According to PBE, m-ZrLi2O3 has a volume of 10 Å³ per atom.

At the RPBE level, orthorhombic Ca2Ge shows an energy of formation of -0.6 eV per atom.

At the r2SCAN level, otavite (CdCO3) [R-3c] shows a volume of 12 Å³ per atom. As measured, it has a volume of 11.39 Å³/atom (diffraction).

According to PBE, HoMnO3 [P63cm] (remark: 4f levels left out) has a calculated least direct gap of 0.62 eV. Experiment gives it an optical gap of 1.35 eV (powder, absorption edge).

According to AM05, AgYbGe [P-62m] has a lattice constant a of 7.003 Å and a lattice constant c of 4.230 Å. As measured, it has a = 7.05, c = 4.14 Å (hexagonal ZrNiAl-type, 300 K, diffraction).

According to optB88-vdW, CrBr3 [R-3] has a volume of 27 Å³ per atom. Experimentally, it has a volume of 25.74 Å³/atom (diffraction).

At the r2SCAN level, MnWO4 [P2/c] shows a volume of 11 Å³ per atom. Measurements on it find a volume of 11.50 Å³/atom (diffraction).

At the G0W0@HSE06 level, Sn2P2S6 [Pc] (r²SCAN-relaxed geometry) shows a calculated band gap of 3.4 eV.

According to rev-vdW-DF2, TiFe [Pm-3m] has a bulk modulus of 203 GPa.

According to rev-vdW-DF2, Bi4GeTe7 [P-3m1] has a volume of 33 Å³ per atom.

At the HSEsol level, VErO4 [I41/amd] (remark: 4f levels left out) shows a calculated band gap of 4.6 eV.

According to r2SCAN+D3, Nb2Mn4O9 [P-3c1] (remark: D3 may have made this false) has a spin moment of Mn of 4.10 μB. Experiment gives Nb2Mn4O9 (P-3c1) an ordered moment of 5 μB (trigonal, for Mn, 4.2 K).